DFT results

DFT-PBEsol predicts that barium titanium oxide (Amm2) (under biaxial strain of -2.4% in the (001) plane) (remark: without LO-TO splitting) has a highest phonon wavenumber at q = 0 (without LO–TO splitting) of 543 cm⁻¹. Experimentally, unstrained BaTiO3 (Amm2) has a highest zone-centre phonon of 532 cm⁻¹ (Raman scattering).
PET-OMat-S+D3(BJ) (machine-learned potential) gives TiSnS₃Se (P3m1) (remark: without LO-TO splitting) a highest phonon wavenumber at q = 0 (without LO–TO splitting) of 348 cm⁻¹.
DFT-PBE predicts that Pb2HgSeTe2 (P-3m1) (remark: without LO-TO splitting) has a highest phonon wavenumber at q = 0 (without LO–TO splitting) of 120 cm⁻¹.
PET-OMAD-S (machine-learned potential) predicts that GePbCSn (R3m) (remark: without LO-TO splitting) has a highest phonon wavenumber at q = 0 (without LO–TO splitting) of 590 cm⁻¹.
PBE+D3 gives Cd₂SeTe (P3m1) (under biaxial strain of +1.6% in the (0001) plane) (remark: without LO-TO splitting) a highest phonon wavenumber at q = 0 (without LO–TO splitting) of 174 cm⁻¹.
PET-MAD-S 1.6 (machine-learned potential) gives ScTlTe₂ (I4/mcm) (remark: without LO-TO splitting) a highest phonon wavenumber at q = 0 (without LO–TO splitting) of 267 cm⁻¹.
r2SCAN+D4 gives BaBiO₂Cl (Cmcm) (under biaxial strain of +2% in the (001) plane) (remark: without LO-TO splitting) a highest phonon wavenumber at q = 0 (without LO–TO splitting) of 566 cm⁻¹.
DFT (LDA) predicts that ScIn3C3 (P-6m2) (remark: without LO-TO splitting) has a highest phonon wavenumber at q = 0 (without LO–TO splitting) of 535 cm⁻¹.
DFT-PBE gives InGaO3 (P63/mmc) (remark: without LO-TO splitting) a highest phonon wavenumber at q = 0 (without LO–TO splitting) of 626 cm⁻¹.
MACE-MPA-0 (machine-learned potential) gives Cu₃Te₂Se (P6̄m2) (remark: without LO-TO splitting) a highest phonon wavenumber at q = 0 (without LO–TO splitting) of 225 cm⁻¹.
CHGNet 0.3.0 (machine-learned potential) predicts that Hf₂NbTiO₈ (P4̄2m) (remark: without LO-TO splitting) has a highest phonon wavenumber at q = 0 (without LO–TO splitting) of 694 cm⁻¹.
PET-OMAD-S (machine-learned potential) predicts that La2AgPbSb4 (P-4m2) (remark: without LO-TO splitting) has a highest phonon wavenumber at q = 0 (without LO–TO splitting) of 138 cm⁻¹.